Calculated properties

Compound & Space group & System & lab value & Theory & Remark & Result \\
\hline
LiPdAgIn & No. 216 & - & - & MACE-MPA-0 (machine-learned potential) & without LO-TO splitting & highest-frequency Γ mode without LO–TO splitting 303 cm-1 \\
stishovite (silica) & No. 136 & (100) surface, 4.2 Å thick film & SiO2 (amorphous): ionisation energy 9.4 eV & PBE0@PBE & - & ionization potential (IP) 10.67 eV \\
CrO3 (chromium trioxide) & No. 40 & - & a = 5.743, b = 8.557, c = 4.789 Å (diffraction, on the paper's own axes), density 2.82 g/cm³ (single crystal, X-ray density, X-ray diffraction) & PBE+D3(BJ) & - & lattice constant a 5.749 Å; cell length b 8.478 Å; unit-cell parameter c 4.782 Å; mass density 2.849 g/cm³; mean nearest-neighbour (NN) spacing 1.626 Å; mean bond length at the Cr site for 4-fold coordination 1.670 Å \\
Rb2Ca2AsSb & No. 99 & Ba_Rb defect (next to 4 As, 4 Ca, 4 Rb and 2 Sb), doped with 25% barium and biaxially strained by +1.5% in the (001) plane & - & r2SCAN+D3(BJ) & - & calculated largest eigenvalue gap in the neighborhood of the Fermi level 1.881 eV; calculated occupied-unoccupied gap 0.000 eV \\
ScInN2 & R-3m & (11-20) surface, 4.9 Å film & - & LDA & - & workfunction 4.51 eV \\
tetradymite-type Sb2SeTe2 & No. 166 & - & - & PET-OMat-S+D3(BJ) (machine-learned potential) & - & formation energy per atom -0.20 eV atom⁻¹ \\
Pt2Bi3Sb & No. 148 & Al_Sb defect, 1/4 substitution & - & PBE & - & N(E) within ~0.4 eV of EF 0.406 states/eV per atom \\
cubic zirconium carbide(001) surface & - & 14.1 Å thick film & - & WC & - & N(E) within ~0.2 eV of EF 0.164 states/eV per atom \\
AlGa2B3N6(010) surface & No. 8 & 4.3 Å thick film & - & HSE03 & - & calculated E_gap 1.65 eV \\
ZrTiSi2 & No. 11 & Al_Si defect (next to 2 Si, 3 Ti and 4 Zr), 25% Al-doped & - & PBE & - & N(E) within ~0.4 eV of EF 0.474 states/eV per atom \\
demicheleite-(I) (BiSI) & Pnma & Se substituting for I, 1 in 8 & undoped BiSI (Pnma): band gap 1.56 eV (experimental value quoted from Springer Materials) & HSE06@PBE & - & calculated largest eigenvalue gap in the neighborhood of the Fermi level 1.326 eV; calculated occupied-unoccupied gap 0.905 eV; net spin magnetisation per cell 1 μ_B; largest atomic spin magnetic moment 0.308 μ_B \\
TiNbO4 & P-421m & (100) surface, 7.0 Å film & - & LDA & - & γ_surf 1.12 J/m² \\
LaCo2Ge2 & No. 139 & - & - & r2SCAN & - & N(E) within ~0.4 eV of EF 0.780 states/eV per atom \\
L12 Fe3Pt(111) surface & - & 6.5 Å thick film & - & PBE & - & mean nearest-neighbour (NN) spacing 2.630 Å; z_max − z_min of the slab's atomic positions 4.352 Å; min. internuclear distance 2.615 Å \\
MgZnO2 & Pmc21 & (010) surface, 11.2 Å film & - & PBEsol & - & mean nearest-neighbour (NN) spacing 1.932 Å; z_max − z_min of the slab's atomic positions 9.326 Å; min. internuclear distance 1.891 Å \\
hexagonal La2O3 & P-3m1 & (0001) surface, 6.2 Å film & bulk La2O3 (P-3m1): band gap 6.0 eV (approximate) & HSE06@PBE & - & calculated E_gap 5.40 eV \\